Calculations on ordered MoSe1.5Te0.5 (space group Imm2) ((010)-plane biaxial strain: +3%) with rev-vdW-DF2 yield an orientationally averaged effective hole mass (harmonic average) of 0.909 m0, a strain energy of 21.58 meV/atom and a mean in-plane stress (negative in compression) of 5.180 GPa.

With DFT-HSE06, we obtain for cubic HfO2 (space group Fm-3m) a theoretical Eg^dir of 5.503 eV. Experimentally, HfO2 (phase not stated) has a smallest direct gap of 5.9 eV.

Calculations on Fe2Co7Ni (space group P3m1) with DFT-PBE yield a cell length a of 2.492 Å, a c of 20.50 Å, a ρ_calc of 8.779 g/cm^3 and an average nearest-neighbour interatomic distance of 2.469 Å.

Calculations on a freestanding sheet of HfSSe (+1.6% uniaxial strain along the shortest lattice vector) with DFT-PBEsol (remark: doubtful) yield a valence band maximum below the vacuum level of 5.67 eV.

With SevenNet-0 (machine-learned potential), we obtain for LaCoMnSi2 (space group I-4m2) a ΔHf of -0.66 eV per atom.

Calculations on CeC3O6H3 (space group R3m) with DFT-PBEsol yield a cell length a of 10.65 Å, a c of 4.050 Å, a ρ_calc of 3.445 g/cm^3, an average nearest-neighbour interatomic distance of 1.288 Å, a smallest first-neighbour distance of carbon of 1.113 Å and a distance from carbon to the furthest atom in its first coordination sphere of 1.113 Å. In the lab, CeC3O6H3 (R3m) shows a = 10.706, c = 4.12 Å (296 K, diffraction).

Calculations on In2SSe2 (space group P-3m1) ((0001)-plane biaxial strain: +1%) with r²SCAN+D3(BJ) yield a theoretical electronic band gap of 0.49 eV.

Calculations on TiTa3Co8 (space group P-4m2) with EAM (force field) yield a V/N of 13.0 Å³ per atom.

With DFT-PBE, we obtain for V2Fe3C2 (space group C2/c) a theoretical band gap on the k-point mesh, which may exceed the true gap (0 if below 0.1 eV) of 0.00 eV.

Calculations on FePdNi (space group Imm2) (-3% uniaxial deformation along [010]) with DFT-PBEsol yield a theoretical electronic band gap of 0.00 eV.

With DFT-PBEsol, we obtain for TaNbO5 (space group P2/m) a theoretical Eg^dir of 1.807 eV.

With GLLB-SC, we obtain for TiO2 (space group P3121) a theoretical electronic band gap of 5.72 eV. Experiment gives TiO2 (phase not stated) a band gap of 3.2 eV (bulk).